First-principles data

According to r²SCAN, LiAlGe [F-43m] has a volume per atom of 17.7 Å³/atom. Experimentally, it has a volume of 17.81 Å³/atom (293 K, diffraction).

At the r²SCAN level, Zr<sub>3</sub>Fe<sub>4</sub>Ge<sub>4</sub> (zirconium iron germanide) [I4/mmm] shows a volume per atom of 15.9 Å³/atom.

At the r²SCAN level, the Ni-Pd-Cu compound NiPd<sub>4</sub>Cu<sub>3</sub> [Im-3m] shows a volume per atom of 13.2 Å³/atom.

At the r²SCANh level, CoCr<sub>5</sub>O<sub>9</sub> (cobalt chromium oxide) [P-1] shows a volume per atom of 9.4 Å³/atom.

According to r²SCAN, ScPd<sub>4</sub>AuGe (scandium palladium gold germanide) [P4/mmm] has a volume per atom of 16.3 Å³/atom.

According to HSE, half-Heusler TiNiSn [F-43m] has a volume per atom of 17.0 Å³/atom. In experiments on it, the volume is 17.44 Å³/atom (diffraction).

At the LAK level, AlSiP [Pnma] shows a volume per atom of 20.9 Å³/atom.

According to r²SCAN, the Ni-Pt-Al compound NiPtAl<sub>3</sub> [P2<sub>1</sub>/m] has a volume per atom of 14.8 Å³/atom.

At the GGA-PBE level, CsNaLu<sub>3</sub>F<sub>11</sub> (cesium sodium lutetium fluoride) [P-6m2] shows a volume per atom of 16.8 Å³/atom.

According to r²SCAN+U, Ba2MnSiO6 [Pmc21] has a volume per atom of 15.3 Å³/atom.

According to r²SCAN, SrSnN2 [P3m1] has a volume per atom of 17.2 Å³/atom.

At the GGA-PBE level, BaI2 [P42/mnm] shows a volume per atom of 57.6 Å³/atom. Experimentally, BaI2 (Pnma) has a volume of 42.18 Å³/atom (diffraction).

At the r²SCAN level, K<sub>3</sub>WN<sub>3</sub> (potassium tungsten nitride) [Cmcm] shows a volume per atom of 19.9 Å³/atom.

At the r²SCAN+rVV10 level, hexagonal La(OH)<sub>3</sub> shows a volume per atom of 10.0 Å³/atom.

According to r²SCAN+rVV10, In<sub>2</sub>TiBr<sub>6</sub> (indium titanium bromide) [I4/m] has a volume per atom of 29.4 Å³/atom.

At the r²SCAN level, HfTi7C [P3m1] shows a volume per atom of 16.7 Å³/atom.

At the r²SCAN+rVV10 level, Pb<sub>5</sub>Bi<sub>2</sub>O<sub>8</sub> (lead bismuth oxide) [P4mm] shows a volume per atom of 19.3 Å³/atom.

According to r²SCAN+D4, Nb<sub>2</sub>AsTe<sub>2</sub> [P-3m1] has a volume per atom of 23.5 Å³/atom.

At the GGA-PBE level, BiOBr [C2/m] shows a volume per atom of 24.1 Å³/atom. Experiment gives BiOBr (P4/nmm) a volume of 20.64 Å³/atom (diffraction).

At the GGA-PBE level, KAuSe<sub>2</sub> (potassium gold selenide) [P4/mbm] shows a volume per atom of 29.3 Å³/atom. In the lab, it shows a volume of 27.16 Å³/atom (diffraction).

At the r²SCAN level, Pb3Mo2F12 [P-6] shows a volume per atom of 16.3 Å³/atom.

At the GGA-PBE level, Zr<sub>7</sub>B<sub>10</sub>S<sub>2</sub> [P-6m2] shows a volume per atom of 11.7 Å³/atom.

According to GGA-PBE, LuOCl [P4/nmm] has a volume per atom of 19.7 Å³/atom.

According to r²SCAN+rVV10, K<sub>2</sub>Si<sub>3</sub>Cl<sub>14</sub> [Pm] has a volume per atom of 30.6 Å³/atom.

At the r²SCAN+rVV10 level, TlS (thallium sulfide) [Pnma] shows a volume per atom of 28.7 Å³/atom. In the lab, TlS (I4/mcm) shows a volume of 25.76 Å³/atom (diffraction).

At the vdW-DF3-opt2 level, IrSiTe<sub>3</sub> [R-3] shows a volume per atom of 26.1 Å³/atom.

At the r²SCAN level, NaRuO3 [Pnna] shows a volume per atom of 11.6 Å³/atom.

At the r²SCAN+rVV10 level, CsLiHgS<sub>2</sub> (cesium lithium mercury sulfide) [I-4m2] shows a volume per atom of 25.3 Å³/atom.

At the r²SCAN level, the Sm-Y-Cu-Bi compound Sm<sub>3</sub>Y<sub>2</sub>CuBi<sub>3</sub> [P6<sub>3</sub>/mcm] shows a volume per atom of 27.8 Å³/atom.

According to r²SCAN, NpV<sub>2</sub>PoO<sub>8</sub> [Imm2] has a volume per atom of 14.1 Å³/atom.

At the r²SCAN level, monoclinic YMn3O5 [P21/m] shows a volume per atom of 11.2 Å³/atom.

At the r²SCAN level, BPO4 [I-43d] shows a volume per atom of 11.1 Å³/atom. When BPO4 (P3121) is measured, the volume is 9.48 Å³/atom (diffraction).